1. yttrium monochloride (P-3m1): rVV10 average volume per atom 28 Å³/atom
2. MgAgAs-type NiLuSb: MACE-MPA-0 (machine-learned potential) average volume per atom 20 Å³/atom; vs expt.: volume 20.04 Å³/atom (diffraction)
3. BTO (P6_3/mmc): PBEsol average volume per atom 14 Å³/atom; vs expt.: BaTiO3 (R3m): volume 12.84 Å³/atom (diffraction)
4. gallium scandium oxide (GaScO3) (Cm): PET-OMAD-S (machine-learned potential) average volume per atom 11 Å³/atom
5. ordered Zr0.5Ti0.5O2 (Pmma), under uniaxial strain of +1.5% in the [010] direction: rigid-ion Morse (force field) average volume per atom 13 Å³/atom
6. BiPd intermetallic (P6_3/mmc): PET-MAD-S 1.6 (machine-learned potential) average volume per atom 23 Å³/atom; vs expt.: volume 22.04 Å³/atom (diffraction)
7. Pt2Pd2GeSi3 (Pm), -2.4% uniaxial strain along [100]: PBEsol average volume per atom 15 Å³/atom
8. Pb2Sn2S3Se (Pm): PBE average volume per atom 27 Å³/atom
9. scheelite-type NaO4I: PBE average volume per atom 15 Å³/atom; vs expt.: volume 14.18 Å³/atom (diffraction)
10. ordered AlSe0.5S0.5 (Cm): PET-OMat-S+D3(BJ) (machine-learned potential) average volume per atom 23 Å³/atom
11. Nb3Sb (Pm-3n), -1.6% uniaxial strain along [001]: PBE average volume per atom 18 Å³/atom; vs expt.: unstrained Nb3Sb (Pm-3n): volume 18.19 Å³/atom (diffraction)
12. Pb2P2O7 (P21/c), +1.5% biaxial strain in the (001) plane: MACE-MPA-0 (machine-learned potential) average volume per atom 17 Å³/atom; vs expt.: unstrained Pb2P2O7 (P-1): volume 13.86 Å³/atom (diffraction)